First-principles data

r2SCAN predicts that NiCrF5 (space group C2/c) has a mean atomic volume of 12.1 Å³/atom.
PBEsol predicts that nickel trichloride (space group R-3c) has a mean atomic volume of 18.5 Å³/atom.
HSE06+D3 predicts that C6H12Se2 (space group P-1) (at 1 GPa) has a mean atomic volume of 9.8 Å³/atom.
r2SCAN+D3(BJ)-ATM predicts that silver indium telluride (space group I-42d) has a mean atomic volume of 33.6 Å³/atom. In the lab, it shows a volume of 33.02 Å³/atom (diffraction).
r2SCAN predicts that FeCo9Pd2 (space group P3m1) has a mean atomic volume of 11.6 Å³/atom.
SevenNet-0 (machine-learned potential) predicts that TiMo5Ge2 (space group P-4m2) (at 12 GPa) has a mean atomic volume of 14.6 Å³/atom.
PET-OMAD-S (machine-learned potential) predicts that YZrPt2 (space group P4/mmm) has a mean atomic volume of 19.6 Å³/atom.
r2SCAN+rVV10 gives TiFe4Al8 (space group I4/mmm) (at 5 GPa) (remark: doubtful) a mean atomic volume of 13.3 Å³/atom.